SevenNet-l3i5 (machine-learned potential) run on CdIn2HfO6 in P-6m2 finished: cell volume per atom = 14 Å³/atom
DFT (PBEsol) run on MgW in Cmmm, orthorhombic finished: D(E) averaged from about 0.2 eV below to about 0.2 eV above E_F = 0.531 states/eV per atom
r2SCAN meta-GGA run on Cd6SeTe5 in Cmmm, orthorhombic finished: D(E) averaged from about 0.4 eV below to about 0.4 eV above E_F = 0.409 states/eV per atom
DFT-LDA run on Al3NPAs in P3m1 finished: cell volume per atom = 17 Å³/atom
PET-OMat-S (machine-learned potential) run on Fe4Co3Pd in Im-3m finished: modulus of rigidity (Hill average) = 34.75 GPa, VRH Young's modulus = 97.58 GPa, c11 = 170.3 GPa, c12 = 169.1 GPa, c44 = 112.9 GPa
DFT (PBE) run on CuAu-ordered Ga2PAs in P-4m2 finished: density = 4.580 g/cm³, mean nearest-neighbour distance = 2.421 Å, a-axis length = 3.976 Å, c = 5.628 Å, average of the 4 shortest interatomic distances from the Ga site = 2.436 Å
MACE-MPA-0 (machine-learned potential) run on CrFeCN in P3m1, -1.6% biaxial strain in the (0001) plane (remark: doubtful) finished: cell volume per atom = 9 Å³/atom
PET-MAD-S 1.6 (machine-learned potential) run on Sn3GeO8 in I-42m, tetragonal, +2.4% (001) biaxial strain finished: strain energy per atom = 16.98 meV per atom, average in-plane stress (σ_xx + σ_yy)/2 (tensile > 0) = 10.07 GPa
WC run on Zn3MoN4 in Pm finished: ΔE vs. Pmn21 order = 162.8 meV per atom
DFT (PBE) run on MoSi2 in Fm-3m, cubic finished: density = 5.033 g/cm³, mean nearest-neighbour distance = 2.536 Å, a-axis length = 5.856 Å, minimum distance from Mo to any other atom = 2.536 Å [measured: MoSi2 (I4/mmm): density = 6.3 g/cm³ (theoretical (full) density)]
DFT (PBE) run on wurtzite CuI finished: cell volume per atom = 28 Å³/atom [measured: volume = 28.51 Å³/atom (diffraction)]
MACE-MPA-0 (machine-learned potential) run on beta-Si3N4, -2.4% (0001) biaxial strain finished: strain energy per atom = 20.60 meV per atom, average in-plane stress (σ_xx + σ_yy)/2 (tensile > 0) = -13.17 GPa